- h-ZrRuP [P-62m], (10-10) surface, 5.6 Å film: PBEsol theoretical energy band gap 0.00 eV; vs measured: bulk ZrRuP (P-62m): band gap = 0 eV (a metal, no gap)
- Hf$_{2}$ZrS$_{2}$Se$_{4}$ [Cm]: PBE0@PBE theoretical energy band gap 1.77 eV
- TaTi$_{3}$Ge$_{2}$Si$_{6}$ [C2]: PBE theoretical energy band gap 0.00 eV
- (001) rock salt RbCl surface [Fm-3m], slab thickness = 16.3 Å: PBE0@PBE theoretical energy band gap 6.83 eV; vs measured: bulk RbCl (NaCl type, Fm-3m): band gap = 8.2 eV
- (10-10) CoPd surface [P-3m1], slab thickness = 6.8 Å: vdW-DF2 theoretical energy band gap 0.00 eV; vs measured: bulk Pd0.5Co0.5 (alloy): band gap = 0 eV (metallic, no gap)
- (010) HfSiO$_{4}$ surface [Cmmm], slab thickness = 6.5 Å: HSE06@PBE theoretical energy band gap 3.99 eV; vs measured: bulk HfSiO4 (amorphous): band gap = 6.0 eV
- CaZrNb2O8 [C2]: WC theoretical energy band gap 3.17 eV
- BN, isolated sheet: HSE06 theoretical energy band gap 5.62 eV
- cubic diamond (C), (110)-oriented surface, H-capped slab of thickness 12.6 Å: PBE0@PBE theoretical energy band gap 3.40 eV; vs measured: bulk C (diamond, Fd-3m): band gap = 5.48 eV (298 K)
- (110) ordered HgSe$_{0.5}$Te$_{0.5}$ surface [Pmc2$_{1}$], slab thickness = 11.6 Å: HSEsol theoretical energy band gap 0.92 eV
- Sc3AlN4 [C2/m], (010) surface, 4.6 Å film: LDA theoretical energy band gap 0.30 eV
- Cu2O [Pn-3m]: PBEsol theoretical energy band gap 0.59 eV; vs measured: band gap = 2.2 eV (direct)
- (101) β-Cu$_{2}$HgI$_{4}$ surface [I-42m], slab thickness = 5.6 Å: HSE06 theoretical energy band gap 2.35 eV; vs measured: Cu2HgI4 (I-42m): band gap = 1.96 eV (film, optical measurement)
- (001) LiF surface [Fm-3m], slab thickness = 5.9 Å: HSE06+D3(BJ) theoretical energy band gap 8.43 eV; vs measured: bulk LiF (NaCl structure, Fm-3m): band gap = 13.6 eV
- (010) ordered Cd$_{0.6}$Zn$_{0.4}$S$_{0.4}$Se$_{0.6}$ surface [Cm], slab thickness = 6.2 Å: PBE theoretical energy band gap 1.69 eV
- PbFCl-type BaFI: HSE06@PBE theoretical energy band gap 5.00 eV